Computed values

Task: estimate the GGA-PBEsol result for AlB2N3 (P3m1, trigonal).
Answer: wavenumber of the lowest-lying optical phonon at the Brillouin zone centre (negative if imaginary) 123.0 cm^-1, one-third of the trace of the high-frequency dielectric tensor 4.929, long-wavelength index of refraction (isotropic average) 2.220 and signed birefringence (nε − nω) 0.038

Q: What does r²SCAN+rVV10 give for SrLaScO4 (I4mm, tetragonal) (remark: doubtful: it includes the strain energy of another functional's geometry)?
A: The ΔHf is -3.65 eV/atom.

Q: What does GGA-PBE give for V3CrO8 (Immm, orthorhombic)?
A: The net spin moment is 0.42 μ_B/atom.

Q: What does r²SCAN+rVV10 give for CuAu-ordered GaAlAs2 (P-4m2)?
A: The transverse sound velocity vt of the polycrystalline aggregate is 3.188 km/s and the Debye temperature from elastic constants is 372.6 K.

Task: estimate the PET-OMat-S+D3(BJ) (machine-learned potential) result for ScLuAl2O6 (P-3m1, trigonal) (+2.25% shear strain between [0001] and [1-100]).
Answer: total energy per atom referenced to zero strain 2.362 meV per atom and shear stress component 3.090 GPa

Q: What does PW91 give for Ba2TiSnO6 (P4/mmm) (+3% biaxial strain in the (110) plane)?
A: The total energy per atom referenced to zero strain is 20.97 meV per atom and the mean in-plane stress σ∥ (positive = tensile) is 7.566 GPa.

Task: estimate the GGA-PBE result for InGaN2 (R3m, rhombohedral).
Answer: volumetric mass density 6.352 g cm⁻³, average nearest-neighbor distance 2.016 Å, cell parameter a 3.392 Å, unit-cell edge length c 16.73 Å and ⟨dNN⟩ (N site, 4-fold coordination) 2.084 Å

Q: What does GGA-PBE give for RuCoNiSi6 (Imm2, orthorhombic)?
A: The mean density of states in a window of roughly ±0.2 eV centred on EF is 0.355 states/eV per atom.

Task: estimate the GGA-PBEsol result for ScGa3Al2N6 (P3m1, trigonal).
Answer: mean atomic volume 11.5 Å^3/atom

Q: What does GW (G0W0 from PBE) give for BC2N (Pmm2, orthorhombic) (+4.5% uniaxial strain along [010])?
A: The theoretical band gap Eg is 2.57 eV.
In experiments on unstrained BC2N (phase not stated), the band gap is 2.0 eV.

Q: What does PBE+D3(BJ) give for TaW3S2Se6 (Pm, monoclinic) (+1.5% uniaxial strain along [001])?
A: The longest S bond length in the first coordination shell is 2.427 Å and the strain averaged over the two transverse directions is -0.058 %.

Q: What does GGA-PBEsol give for Cs2AgSbCl6 (P4/mmm) (P4/mmm order with 67% unlike pairs)?
A: The energy relative to the Fm-3m ordering is 30.42 meV per atom.

Task: estimate the LDA result for Nb3MoS7Se (P3m1) (+1% biaxial strain in the (0001) plane).
Answer: mean atomic volume 18.6 Å^3/atom

Q: What does EAM (force field) give for Co2Ag3Cu (P2/m) (+1.5% shear strain between [100] and [010])?
A: The total energy per atom referenced to zero strain is 0.558 meV per atom and the shear stress component is 0.818 GPa.

Task: estimate the GGA-PBE result for CrTi2TaC4 (Cmmm, orthorhombic) (+1% uniaxial strain along [001]).
Answer: cell parameter a 6.065 Å, unit-cell parameter b 8.621 Å, unit-cell edge length c 3.104 Å, volumetric mass density 7.710 g cm⁻³, average nearest-neighbor distance 2.142 Å and minimum first-shell distance around Cr 2.123 Å

Task: estimate the SevenNet-l3i5 (machine-learned potential) result for Cd3ZnSn2O8 (Pm, monoclinic).
Answer: mean atomic volume 12.8 Å^3/atom

Q: What does GGA-PBEsol give for Pb2Ti2P3F3 (Pmmm, orthorhombic) (-4.5% biaxial strain in the (001) plane)?
A: The mean density of states in a window of roughly ±0.2 eV centred on EF is 0.329 states/eV per atom, the total energy per atom referenced to zero strain is 44.47 meV per atom and the mean in-plane stress σ∥ (positive = tensile) is -9.391 GPa.

Q: What does GGA-PBEsol give for Pd4Se (P-421c) (-1% biaxial strain in the (001) plane)?
A: The mean atomic volume is 15.3 Å^3/atom.

Q: What does optB88-vdW give for CuGa5Se8 (F-43m, cubic)?
A: The theoretical band gap Eg is 0.00 eV.

Q: What does HSE06@PBE give for a free-standing 2D crystal of ZrSnS4 (-0.5% biaxial strain in its plane)?
A: The theoretical lowest direct bandgap is 1.917 eV.

Q: What does AM05 give for MgZn2O3 (P3m1, trigonal) (P3m1 order with 33% unlike pairs) (remark: doubtful: it includes the strain energy of another functional's geometry)?
A: The ΔHf is -1.82 eV/atom.

Q: What does SCAN give for CrB-type CuZr (remark: doubtful: it includes the strain energy of another functional's geometry)?
A: The ΔE relative to Cm is 8.03 meV per atom.

Q: What does r²SCAN give for BaTaO3 (P4/mmm, tetragonal) (at 4 GPa)?
A: The mean density of states in a window of roughly ±0.2 eV centred on EF is 0.235 states/eV per atom.

Task: estimate the r²SCAN result for Pb2HfZrO6 (P4/mmm, tetragonal) (remark: doubtful).
Answer: electron effective mass 0.29 mₑ

Task: estimate the r²SCAN result for zinc-blende mercury selenide (F-43m, cubic) (+1.5% biaxial strain in the (001) plane).
Answer: mean atomic volume 29.7 Å^3/atom
Experiment gives unstrained HgSe (F-43m) a volume of 27.98 Å³/atom (diffraction).

Q: What does SevenNet-l3i5 (machine-learned potential) give for Bi4PO4I (C2/m, monoclinic)?
A: The wavenumber of the lowest-lying optical phonon at the Brillouin zone centre (negative if imaginary) is 25.36 cm^-1.

Task: estimate the GGA-PBEsol result for SnSiO4 (Cc, monoclinic) (+1.2% uniaxial strain along [010]).
Answer: total energy per atom referenced to zero strain 0.029 meV per atom and tension-positive uniaxial stress 0.443 GPa

Task: estimate the GGA-PBE result for MnZnOS (P3m1) (-1.5% uniaxial strain along [0001]).
Answer: wavenumber of the lowest-lying optical phonon at the Brillouin zone centre (negative if imaginary) 75.37 cm^-1

Task: estimate the HSEsol result for CSi2O6 (C222, orthorhombic).
Answer: theoretical lowest direct bandgap 7.995 eV

Task: estimate the GGA-PBE result for CdHg2Zn2Te5 (Imm2, orthorhombic) (+2.25% uniaxial strain along [100]).
Answer: theoretical band gap Eg 0.00 eV

Q: What does GGA-PBEsol give for Rb2HfCl6 (Fm-3m) (on the lattice of Cs2HfCl6)?
A: The B0 is 10 GPa.

Q: What does LDA give for TaRuIrCo (Pmmm, orthorhombic)?
A: The mean atomic volume is 13.4 Å^3/atom.